[DFT-PBEsol] SrSi2, (001) thin film, about 8 Å thick, with Ge for the outermost Si: electronic density of states near the Fermi level (within about 0.2 eV) = 0.635 states/eV per atom
[DFT-r2SCAN] ordered LaCI0.5Br0.5, Br_I^0 in a sheet, 24-atom cell, from the pure elements (remark: doubtful: it includes the strain energy of another functional's geometry): energy of formation = -0.67 eV
[DFT-r2SCAN] bcc Ra: average volume per atom = 72.8 Å^3/atom; vs lab value: volume = 68.22 Å³/atom (diffraction)
[DFT-PBE] Pb5S4Se (R-3m): calculated direct gap E_g,dir = 0.302 eV
[DFT-HSE06] tetradymite-type Sb2SeTe2 (R-3m), two-dimensional crystal, 1 layer: calculated bandgap = 0.99 eV; vs lab value: bulk Sb2SeTe2 (R-3m): band gap = 0.34 eV (296 K, optical transmission)
[DFT-PBEsol] PbBi (P4/mmm), (110) slab, 4.9 Å film: electronic density of states near the Fermi level (within about 0.2 eV) = 0.463 states/eV per atom
[DFT-PBEsol] IrNi2Pt2Al5 (Cm): theoretical density = 9.672 g cm⁻³, average nearest-neighbor distance ⟨d_NN⟩ = 2.486 Å, unit-cell parameter a = 12.07 Å, b = 4.021 Å, lattice parameter c = 6.972 Å, cell angle beta (conventional cell) = 122.1 deg
[DFT-PBEsol] TiTaCo2Si2 (Pmn21), (100) surface, 7.3 Å film: electronic density of states near the Fermi level (within about 0.2 eV) = 1.087 states/eV per atom
[DFT-PBE] BaSi2 (P6/mmm), (11-20) slab, 10.2 Å film: work function = 2.73 eV
[DFT-PBEsol] ZrTa4C5 (C2/m), (100) slab, 13.7 Å film: average nearest-neighbor distance ⟨d_NN⟩ = 2.135 Å, vertical distance between the film's topmost and bottommost nuclei = 12.55 Å, minimum distance between any two atoms = 2.002 Å
[DFT-r2SCAN] Al2GeSiO7 (Cm), (010) slab, 7.8 Å film (remark: doubtful: it includes the strain energy of another functional's geometry): surface formation energy = 1.81 J/m2
[PET-OMat-S (machine-learned potential)] Ti7C2N5 (C2/m) (remark: without LO-TO splitting): maximum zone-center phonon frequency (no LO-TO splitting) = 651 cm⁻¹
[PW91] BeTiB (P-6m2): electronic density of states near the Fermi level (within about 0.4 eV) = 0.431 states/eV per atom
[DFT-PBE] PbSe (Cmcm), sheet, 3 layers: E_vac − E_CBM = 3.45 eV; vs lab value: PbSe (Fm-3m): electron affinity = 4.2 eV
[DFT-PBEsol] rock salt KCl, (001) slab, 18.7 Å film (remark: doubtful): minimum distance between any two atoms = 3.091 Å
[DFT-PBEsol] ordered Hf0.8Ti0.2N (I4/mmm): unit-cell parameter a = 3.149 Å, lattice parameter c = 22.30 Å